HSE gives orthorhombic BiSbSe₃ a calculated smallest direct band-gap energy Eg,dir of 1.47 eV.

HSE predicts that LuAgSe₂ in No. 166 has a calculated smallest direct band-gap energy Eg,dir of 2.36 eV.

HSE gives bowieite (rhodium(III) sulfide) a calculated smallest direct band-gap energy Eg,dir of 1.15 eV. Experimentally, Rh2S3 (Pbcn) has a band gap of 0.8 eV (300 K, thermal activation).

r2SCAN+U gives Li₂MnCr₂F₁₀ in No. 102 a calculated smallest direct band-gap energy Eg,dir of 2.97 eV.

HSE gives LiVO₂ in No. 12 a calculated smallest direct band-gap energy Eg,dir of 2.99 eV.

GGA-PBE gives RbTaF₆ (rubidium hexafluorotantalate) in No. 182 a calculated smallest direct band-gap energy Eg,dir of 6.55 eV.

r2SCAN+D4 predicts that C₂H₄O₃Se in No. 2 has a calculated smallest direct band-gap energy Eg,dir of 4.23 eV.

HSE gives K₂BeS₂ in No. 72 a calculated smallest direct band-gap energy Eg,dir of 4.52 eV.

HSE gives BeSiO₃ in No. 40 a calculated smallest direct band-gap energy Eg,dir of 6.99 eV.

HSE gives La3SbSe3 in C2 a calculated smallest direct band-gap energy Eg,dir of 0.91 eV.

GGA-PBE gives KY₂CuS₄ in No. 63 a calculated smallest direct band-gap energy Eg,dir of 1.12 eV.

HSE predicts that K₂Pt₃S₄ in No. 70 has a calculated smallest direct band-gap energy Eg,dir of 2.61 eV.

HSE predicts that LiBaSeF in No. 129 has a calculated smallest direct band-gap energy Eg,dir of 4.10 eV, a ρ of 4.66 g/cc and a decomposition energy (negative if stable) of 45 meV/atom.

r²SCAN gives Cs2Zn3N2S in P1 a calculated smallest direct band-gap energy Eg,dir of 0.13 eV.

HSE gives Ba₃La₄O₉ in No. 146 a calculated smallest direct band-gap energy Eg,dir of 4.38 eV.

r2SCAN+U predicts that Mn₂FeF₆ in No. 2 has a calculated smallest direct band-gap energy Eg,dir of 2.54 eV.